Simulation summary

With r2SCAN, we obtain for BaSi2 (P6/mmm) a lattice constant a of 4.118 Å, a lattice constant c of 5.116 Å, a density of 4.277 g/cm³ and a mean distance to the nearest neighbour of 2.749 Å. When it is measured, a = 4.39, c = 4.83 Å (diffraction). When BaSi2 (orthorhombic BaSi2 type, Pnma) is measured, the density is 3.68 g/cm³.
Calculations on Sr3SiO (Pnma) (ε_biax = +1.2% in the (001) plane) with r2SCAN yield a lattice constant a of 7.238 Å, a lattice constant b of 10.23 Å, a lattice constant c of 7.077 Å, a density of 3.890 g/cm³, a mean distance to the nearest neighbour of 2.698 Å and a shortest distance from Si to its first shell of neighbours of 3.196 Å. Experiment gives Sr3SiO (Pnma) a = 7.12, b = 10.07, c = 7.12 Å (powder X-ray diffraction, on the paper's own axes).
With r2SCAN, we obtain for Al6N2P3As (P3m1) (ε_biax = -1% in the (0001) plane) a lattice constant a of 3.600 Å, a lattice constant c of 18.08 Å, a density of 2.927 g/cm³, a mean distance to the nearest neighbour of 2.126 Å, a shortest distance from Al to its first shell of neighbours of 1.880 Å and a longest distance from Al to its first shell of neighbours of 2.434 Å.
Calculations on SnTi2S3Se3 (P3m1) (uniaxial strain ε = -1% along [1-100]) with r2SCAN+rVV10 yield a lattice constant a of 3.545 Å, a lattice constant c of 18.01 Å, a density of 4.610 g/cm³, a mean distance to the nearest neighbour of 2.519 Å, a shortest distance from Se to its first shell of neighbours of 2.547 Å and a longest distance from Se to its first shell of neighbours of 2.584 Å.
With HSE06, we obtain for Na2CN2 (C2/m) a lattice constant a of 5.020 Å, a lattice constant b of 4.989 Å, a lattice constant c of 5.617 Å, a density of 2.174 g/cm³, a mean distance to the nearest neighbour of 1.701 Å and a β of the conventional cell of 110.9 °.
Calculations on Ta2Ru (C2/m) (+1.2% uniaxial strain along [100]) with r2SCAN yield a lattice constant a of 10.36 Å, a lattice constant b of 3.158 Å, a lattice constant c of 6.514 Å, a density of 15.43 g/cm³, a mean distance to the nearest neighbour of 2.682 Å and a shortest distance from Ru to its first shell of neighbours of 2.673 Å.
Calculations on ZnCo2W (P4/mmm) with PBEsol yield a lattice constant a of 2.692 Å, a lattice constant c of 6.638 Å, a density of 12.67 g/cm³ and a mean distance to the nearest neighbour of 2.506 Å.
With PBEsol, we obtain for Ta2RuCo (P4/mmm) a lattice constant a of 3.067 Å, a lattice constant c of 6.263 Å, a density of 14.71 g/cm³, a mean distance to the nearest neighbour of 2.653 Å, a shortest distance from Ru to its first shell of neighbours of 2.722 Å and a longest distance from Ru to its first shell of neighbours of 3.131 Å.
With r2SCAN+D3(BJ), we obtain for MoSeTe (Pm) (ε_biax = -1% in the (001) plane) a lattice constant a of 6.014 Å, a lattice constant b of 3.357 Å, a lattice constant c of 13.73 Å, a density of 7.248 g/cm³, a mean distance to the nearest neighbour of 2.619 Å and a shortest distance from Mo to its first shell of neighbours of 2.516 Å.
Calculations on C22H4F8O2 (P-1) with r2SCAN+D3(BJ) yield a lattice constant a of 4.909 Å, a lattice constant c of 14.54 Å, a density of 1.987 g/cm³, a mean distance to the nearest neighbour of 1.277 Å, a shortest distance from H to its first shell of neighbours of 1.080 Å and a longest distance from H to its first shell of neighbours of 1.084 Å. Experiment gives C22H4F8O2 (P-1) a = 4.894, b = 5.627, c = 14.684 Å (single crystal, 296 K, single-crystal X-ray diffraction, on the paper's own axes).
With r2SCAN, we obtain for pyrite-type IrO2 (under 10 GPa pressure) a lattice constant a of 4.855 Å, a density of 13.01 g/cm³, a mean distance to the nearest neighbour of 1.987 Å, a shortest distance from Ir to its first shell of neighbours of 1.987 Å, a longest distance from Ir to its first shell of neighbours of 1.987 Å and a change in volume of -2.846 %. As measured, IrO2 (tetragonal, P42/mnm) at ambient pressure has a density of 11.7 g/cm³ (298 K).
With r2SCAN, we obtain for Ta3V3N10 (Amm2) a lattice constant a of 9.964 Å, a lattice constant b of 3.835 Å, a lattice constant c of 9.865 Å, a density of 7.362 g/cm³, a mean distance to the nearest neighbour of 1.906 Å and a shortest distance from Ta to its first shell of neighbours of 1.989 Å.
Calculations on Zr2La2S7 (Fd-3m) with r2SCAN yield a lattice constant a of 13.00 Å, a density of 4.143 g/cm³ and a mean distance to the nearest neighbour of 2.623 Å.
With r2SCAN+rVV10, we obtain for ordered WSe0.25Te1.75 (Pm) (uniaxial strain ε = +0.8% along [100]) a lattice constant a of 6.133 Å, a lattice constant b of 3.508 Å, a lattice constant c of 14.14 Å, a density of 9.320 g/cm³, a mean distance to the nearest neighbour of 2.681 Å and a shortest distance from Te to its first shell of neighbours of 2.719 Å.
Calculations on SnC (P63mc) with r2SCAN yield a lattice constant a of 3.569 Å, a lattice constant c of 11.67 Å, a density of 6.746 g/cm³, a mean distance to the nearest neighbour of 2.185 Å, a shortest distance from Sn to its first shell of neighbours of 2.184 Å and a longest distance from Sn to its first shell of neighbours of 2.192 Å.
With HSE06+D3, we obtain for C2N4O4S3 (C2/c) (at 1.5 GPa) a lattice constant a of 13.68 Å, a lattice constant b of 8.215 Å, a lattice constant c of 8.225 Å, a density of 2.171 g/cm³, a mean distance to the nearest neighbour of 1.369 Å and a shortest distance from O to its first shell of neighbours of 1.218 Å. Experimentally, C2N4O4S3 (C2/c) has b = 8.436 Å (single crystal, 293 K, single-crystal X-ray diffraction, on the paper's own axes).
Calculations on Hg2PbSTe2 (P3m1) with PBEsol yield a lattice constant a of 4.750 Å, a lattice constant c of 9.969 Å, a density of 7.635 g/cm³ and a mean distance to the nearest neighbour of 2.755 Å.
Calculations on NiPd2Fe3 (Imma) with r2SCAN yield a lattice constant a of 3.709 Å, a lattice constant b of 7.401 Å, a lattice constant c of 11.27 Å, a density of 9.427 g/cm³ and a mean distance to the nearest neighbour of 2.561 Å.
With r2SCAN+D3(BJ), we obtain for C16H22O8 (P-1) (under 3 GPa pressure) a lattice constant a of 6.222 Å, a lattice constant b of 7.245 Å, a lattice constant c of 8.752 Å, a density of 1.579 g/cm³, a mean distance to the nearest neighbour of 1.140 Å and a shortest distance from O to its first shell of neighbours of 1.210 Å. Experiment gives C16H22O8 (P-1) a = 7.752, b = 9.354, c = 6.814 Å (293 K, X-ray diffraction, on the paper's own axes).
With r2SCAN, we obtain for rock-salt YSe (Fm-3m) a lattice constant a of 5.760 Å, a density of 5.834 g/cm³, a mean distance to the nearest neighbour of 2.880 Å, a shortest distance from Y to its first shell of neighbours of 2.880 Å and a longest distance from Y to its first shell of neighbours of 2.880 Å. As measured, it has a = 5.711 Å.
Calculations on ordered Mg0.5Zn0.5O (P3m1) (uniaxial strain ε = +3% along [11-20]) with r2SCAN yield a lattice constant a of 3.256 Å, a lattice constant c of 5.078 Å, a density of 4.245 g/cm³, a mean distance to the nearest neighbour of 1.976 Å, a shortest distance from Mg to its first shell of neighbours of 1.966 Å and a longest distance from Mg to its first shell of neighbours of 1.986 Å.
Calculations on C4H9PO4S (Pc) (uniaxial strain ε = +2% along [001]) with r2SCAN+D3(BJ) yield a lattice constant a of 7.115 Å, a lattice constant b of 5.042 Å, a lattice constant c of 13.31 Å, a density of 1.504 g/cm³, a mean distance to the nearest neighbour of 1.246 Å and a shortest distance from S to its first shell of neighbours of 1.798 Å.
With r2SCAN, we obtain for CoB (I41/amd) (ε_biax = -0.5% in the (001) plane) a lattice constant a of 2.915 Å, a lattice constant c of 14.30 Å, a density of 7.624 g/cm³, a mean distance to the nearest neighbour of 1.923 Å, a shortest distance from B to its first shell of neighbours of 1.800 Å and a longest distance from B to its first shell of neighbours of 1.800 Å. Experiment gives unstrained CoB (orthorhombic, Pnma) a density of 7.32 g/cm³.
With r2SCAN, we obtain for orthorhombic TaLaO4 (uniaxial strain ε = -1.5% along [100]) a lattice constant a of 3.896 Å, a lattice constant b of 14.75 Å, a lattice constant c of 5.699 Å, a density of 7.783 g/cm³, a mean distance to the nearest neighbour of 2.021 Å and a shortest distance from Ta to its first shell of neighbours of 1.898 Å. Experimentally, TaLaO4 (Cmc21) has a = 3.931, b = 14.793, c = 5.618 Å (diffraction, on the paper's own axes).